DFT results

[derived from the RPA on the spins' coupling (on r2SCAN+U's orbitals)] triclinic C4F6O4Ru in P-1 (remark: too small to rank the orders): ΔE_RPA = E(FM) − E(lowest antiparallel order) = 0.0 meV per magnetic atom
[r2SCAN+rVV10] tetragonal Ag2AlInTe4 in I-4: G = 15 GPa, Young's modulus of elasticity = 41 GPa
[DFT (LDA)] orthorhombic titanium diphosphide (TiP2) in Pnma, compare: mixture: band gap calculated within the local density approximation = 0.00 eV
[DFT-r2SCAN] Heusler AlHfPd2 in Fm-3m: density ρ = 10.67 g/cm3, energy relative to competing phases = -2 meV/atom, cohesive energy = 5.37 eV atom⁻¹, N(EF) = 0.55 per eV per atom
[DFT-r2SCAN] cubic Fe4LaSb12 in Im-3: cell volume per atom = 22.7 A^3/atom
[r2SCAN+U] orthorhombic Cu2O3Sr in Cmmm: calculated bandgap = 1.53 eV
[DFT-r2SCAN] trigonal C5V6: incompressibility = 250 GPa
[DFT-r2SCAN] tetragonal Fe2Ga3Mn in P4/mmm: largest site-resolved magnetic moment = 3.24 μB, μ0M = 0.00 T, absolute value of the spin polarization at EF = 0.00 %, ferromagnetic stabilization energy relative to the lowest competing magnetic order = -96 meV per magnetic atom
[DFT-r2SCAN] cubic Be17Ca12O29 in F-43m: E_f = -3.06 eV atom⁻¹
[DFT-r2SCAN] orthorhombic rubidium pentasulfide (Rb2S5) in P212121: density ρ = 2.68 g/cm3, energy relative to competing phases = -14 meV/atom, cohesive energy = 3.05 eV atom⁻¹; vs measured: density = 2.618 g/cm³ (orthorhombic)
[derived from DFT (r2SCAN)] orthorhombic AgGaS5Zn3 in C2221, start: r²SCAN: band gap of the r2SCAN starting point for G0W0 = 2.09 eV
[DFT-r2SCAN] orthorhombic CoMnP2 in Pmc21: cell volume per atom = 11.7 A^3/atom
[r2SCAN+DMFT at 600 K with a fixed double counting, paramagnetic] rhombohedral C2HfNb in R-3m: DMFT bandgap Eg in the PM phase = 0.0 eV, DMFT mass enhancement = 1.04, Sommerfeld coefficient γ per formula unit from DMFT = 3.0 mJ/(mol K²), equal-time local moment from DMFT = 1.64 μB, long-lived local magnetic moment (DMFT) = 0.06 μB
[DFT-r2SCAN] Hf3Ni7 in P-1: E_f = -0.46 eV atom⁻¹
[DFT-r2SCAN] Sc4SiN3 in C2/m, (40-1) surface: electron work function = 2.75 eV
[r2SCAN+rVV10] triclinic C2Cl6S7 in P-1: cell volume per atom = 24.6 A^3/atom; vs measured: volume = 25.15 Å³/atom (diffraction)
[r2SCAN+U+rVV10] monoclinic manganese metavanadate (remark: the magnetic order is undecided): total magnetic moment per atom = 0.56 Bohr magnetons per atom
[AFQMC on cohesion (with the RPA's size correction)] trigonal GaO3Si in P-31m: cohesive energy from auxiliary-field quantum Monte Carlo = 5.691 eV atom⁻¹, correlation fraction of the cohesive energy (E_coh^corr/E_coh) = 34 %
[r2SCAN+U] (111)-oriented spinel MnO4Rh2 surface: surface energy σ = 1.63 J/m²
[r2SCAN+rVV10] monoclinic MnC4N4H20Te2 in C2/c: cell volume per atom = 9.8 A^3/atom
[harmonic phonons (r2SCAN, with PBEsol+U's Born charges)] orthorhombic O4SnV in Cmmm, element: V: single-axis r.m.s. atomic displacement √⟨u²⟩ of V at T = 0 K (r2SCAN meta-GGA) = 0.0385 Å, single-axis r.m.s. atomic displacement √⟨u²⟩ of V at T = 298 K (r2SCAN meta-GGA) = 0.065 Å
[DFT-r2SCAN] orthorhombic Ga2MgN4Si in Pmn21: E_f = -1.00 eV atom⁻¹
[DFT-r2SCAN] cubic CGa2Ti6 in Fm-3m: calculated bandgap = 0.00 eV
[r2SCAN+U] TlV4O8 in Cm: E_f = -2.32 eV atom⁻¹
[DFT-r2SCAN] K3OCl in Pnma: G = 10 GPa, Young's modulus of elasticity = 27 GPa
[DFT-r2SCAN] tetragonal GeMn3N in I4/mcm: total magnetic moment per atom = 0.65 Bohr magnetons per atom; vs measured: saturation moment per atom = 0.158 μB (T4 tetragonal, approximate, extrapolated to 0 K and infinite field)
[r2SCAN+rVV10] hexagonal As2CaIn2 in P63/mmc: cell volume per atom = 26.4 A^3/atom
[DFT-r2SCAN] Y2Se3 in Fddd, (001) surface: surface energy σ = 0.52 J/m²
[DFT-r2SCAN] orthorhombic GaNd2Te in Cmcm: E_f = -1.21 eV atom⁻¹
[HSE06+D3] orthorhombic Ge3C6O6N2H14 in P21212: calculated lowest direct bandgap = 5.55 eV, density ρ = 2.47 g/cm3, energy relative to competing phases = 58 meV/atom
[DFT-r2SCAN] NaSrPO4 in P61: density ρ = 3.50 g/cm3, energy relative to competing phases = 33 meV/atom, cohesive energy = 5.35 eV atom⁻¹
[r2SCAN+U] monoclinic FeLiO10Si4 in P2/c: incompressibility = 46 GPa